Calculated properties

1. 4H-SiC, under biaxial strain of +3% in the (0001) plane: AM05 cell volume per atom 10.9 Å3/atom; vs experimental value: unstrained SiC (24-layer polytype, R3m): volume 10.37 Å³/atom (diffraction)
2. ordered Sn0.5Ge0.5O, 2D sheet: MACE-MPA-0 (machine-learned potential) (remark: doubtful: it includes the strain energy of another functional's geometry) E_f -1.26 eV/atom
3. KFeVO4 (Cmcm, no. 63): PBE+U E_f -2.12 eV/atom
4. SrZrNi4P4 (C2/m, no. 12), under biaxial strain of -1% in the (100) plane: DFT-PBEsol d_max from Sr to its first coordination shell 3.056 Å, out-of-plane strain normal to (100) 0.853 %
5. HfVCN (P3m1): rev-vdW-DF2 average vF 4.186 10⁵ m/s
6. ordered Zr1.5Ti1.5InC (P-4m2, no. 115), under biaxial strain of +1.5% in the (001) plane: DFT-PBE calculated band gap 0.00 eV
7. rock salt TaC (Fm-3m, no. 225), -1.5% uniaxial strain parallel to [111]: PET-OMAD-S (machine-learned potential) elastic strain energy 2.339 meV per atom, applied uniaxial stress (σ > 0 for tension) -4.394 GPa
8. L12 TiCo3: EAM (force field) bulk modulus B0 155 GPa
9. AuScBr4 (C2/m, no. 12): LDA (VWN) calculated lowest direct band-gap energy E_dir 0.698 eV
10. O3-KCrS2, AFM, alternating (10-11) planes: DFT-PBE total magnetic moment per atom 0.00 Bohr magnetons per atom
11. cubic CsGeI3 (Pm-3m), on the lattice of RbGeI3: GW (G₀W₀@PBE) calculated band gap 0.73 eV; vs experimental value: unstrained CsGeI3 (R3m): band gap 1.63 eV
12. ZrZnSi (P-62m, no. 189): MACE-MPA-0 (machine-learned potential) C44 85.62 GPa, Hill-averaged Poisson ratio 0.285, longitudinal wave velocity of the polycrystalline aggregate 5.645 km/s, polycrystalline shear wave velocity 3.096 km/s, ΘD (elastic) 400.9 K
13. ZnSe (R3m, no. 160), with the lattice vectors of ZnS: DFT-PBEsol nearest-neighbor distance averaged over all atoms 2.318 Å, Se-site bond length averaged over the 4 nearest neighbours 2.320 Å
14. Ta3VO10 (Pm, no. 6), at a pressure of 3 GPa: WC calculated lowest direct band-gap energy E_dir 1.754 eV
15. BaPb2Sn3O9 (P4/mmm, no. 123): MACE-MPA-0 (machine-learned potential) cell volume per atom 14.2 Å3/atom
16. Ba2PbSnO6 (P4/mmm), -1% biaxial strain in the (001) plane: SevenNet-l3i5 (machine-learned potential) cell volume per atom 15.4 Å3/atom
17. PbCaVO4 (I4mm, no. 107): DFT-PBEsol density of states within about 0.2 eV of the Fermi energy 0.282 states/eV per atom, spin polarization ratio near the Fermi energy 82.21 %, max. atomic spin moment ms 0.802 μ_B
18. Fe4Co (Fmmm): MEAM (force field) cell volume per atom 11.6 Å3/atom
19. InGaAlSb3 (Imm2, no. 44), +4.5% shear deformation between [010] and [100]: DFT-PBEsol minimum optical phonon frequency ω_min at the Γ point (imaginary modes negative) 40.70 1/cm
20. ThPt2 (Fd-3m, no. 227): DFT-PBEsol density of states within about 0.2 eV of the Fermi energy 0.814 states/eV per atom, shear modulus (VRH average) 76.62 GPa, Hill-averaged Young's modulus 203.2 GPa, C11 275.8 GPa, C12 153.4 GPa, C44 89.05 GPa
21. AuAg2Sn (Fm-3m, no. 225): DFT-PBE cell volume per atom 19.7 Å3/atom
22. ordered ScIn0.5Al0.5O3 (R3, no. 146), under biaxial strain of +1% in the (0001) plane: DFT (LDA) (remark: doubtful) directional harmonic mean hole mass ⟨1/mh*⟩⁻¹ 1.355 m0
23. Zr10AlCd6Sn (P-31m, no. 162): DFT-PBEsol E_f -0.16 eV/atom
24. CoSbO4 (I-4m2, no. 119), under biaxial strain of -1.6% in the (100) plane: DFT-PBE density of states within about 0.2 eV of the Fermi energy 0.351 states/eV per atom, spin polarization ratio near the Fermi energy -51.96 %, elastic strain energy 7.020 meV per atom, average in-plane normal stress (+ tensile, − compressive) -5.503 GPa